First-principles data

LDA gives chalcopyrite CuGaSe2 (I-42d) a formation energy per atom of -0.45 eV per atom. In experiments on it, the formation enthalpy is -316.6 kJ/mol, or -0.8203 eV/atom.
PET-OMATPES (a learned potential that was trained on r²SCAN), at its own relaxed structure and not DFT's gives B2 ZrCo (Pm-3m) a mean atomic volume of 16.5 Å3/atom. Experimentally, ZrCo (Pm-3m) has a volume of 16.09 Å³/atom (diffraction).
r²SCAN predicts that B1 argentous fluoride has an E_coh of 3.01 eV per atom. Experiment gives it a cohesive energy of 136 kcal/mol (six-coordinate structure).
HSE06+D3 predicts that Br2Hg3Se2 (C2/m) has a mean atomic volume of 28.1 Å3/atom. Experiment gives it a volume of 28.79 Å³/atom (diffraction).
GGA-PBEsol predicts that hcp thulium (P6_3/mmc) has a mean atomic volume of 28.7 Å3/atom. Experimentally, it has a volume of 30.27 Å³/atom (diffraction).
r²SCAN0 gives antifluorite dipotassium monoxide a formation energy per atom of -1.11 eV per atom. Experimentally, it has a formation enthalpy of -1.25 eV/atom (cubic).
revPBE+D3 predicts that braunite (Mn7O12Si) (remark: D3 may have made this false) has a mean atomic volume of 10.7 Å3/atom. In experiments on it, the volume is 10.19 Å³/atom (diffraction).
r²SCANh gives Bi4GeTe7 (P-3m1) an a-axis length of 4.366 Å and a lattice parameter c of 25.223 Å. Measurements on it find a = 4.352 Å (hexagonal).
r²SCANh gives CsHoTe3Zn (Cmcm) (on the r2SCAN+rVV10 structure) (remark: 4f levels left out) a calculated smallest direct gap of 2.23 eV. In experiments on it, the band gap is 2.12 eV (orthorhombic, approximate).
HSE06+D3 predicts that Ba4Ga4Se12Sn (P-42_1c) has a calculated smallest direct gap of 2.51 eV. When it is measured, the band gap is 2.16 eV (tetragonal).
MS2 predicts that AlN (F-43m) has a mean atomic volume of 10.4 Å3/atom. As measured, AlN (P63mc) has a volume of 10.43 Å³/atom (diffraction).
BLYP gives antifluorite sodium monoxide an a-axis length of 5.612 Å. Experimentally, it has a = 5.55 Å (295 K).
GGA-PBEsol gives C15 Ir2Nd an a-axis length of 7.591 Å. When it is measured, a = 7.605 Å (diffraction).
revPBE+D3 gives RuSe2 (Pa-3) an a-axis length of 5.909 Å. Measurements on it find a = 5.93 Å (C2 (pyrite type), diffraction).
MS2 gives KSbSe2 (P-1) (remark: it relaxed far from the starting structure) an a-axis length of 6.561 Å, a lattice constant b of 6.530 Å, a lattice parameter c of 12.393 Å, an interaxial angle alpha of 90.55 °, a lattice angle β of 97.92 ° and an interaxial angle gamma of 90.44 °.
B3LYP predicts that cubic boron monoarsenide (F-43m) has a static k value of 8.9.
SCAN predicts that BiP2S7Tl2 (C2/c) has a calculated smallest direct gap of 2.38 eV.
optB88-vdW predicts that calcite-type zinc(II) carbonate has an a-axis length of 4.694 Å and a lattice parameter c of 15.017 Å. When it is measured, a = 4.64, c = 14.98 Å (G0_1 type).
r²SCAN predicts that Ag2MoO4 (Fd-3m) has an electronic part of the relative permittivity (εel) of 4.79.
GGA-PBE gives cobaltous bromide (CoBr2) (P-3m1) a formation energy per atom of -0.31 eV per atom. When it is measured, the formation enthalpy is -55 kcal/mol (298 K).
PBE0 gives hexagonal perovskite Ba5O15Ta4 a calculated smallest direct gap of 5.42 eV.
r²SCAN gives CsCl-type CoTi an E_coh of 5.11 eV per atom.
HSE06+D3 gives corundum-type Mg4O9Ta2 (P-3c1) (remark: of the electrons alone, at long wavelengths) a refractive index (RI) of 1.86 and a double refraction of 0.0211.
r²SCAN-L predicts that Ag7AsS6 (P213) has a mean atomic volume of 21.1 Å3/atom. In the lab, Ag7AsS6 (P213) shows a volume of 20.52 Å³/atom (diffraction).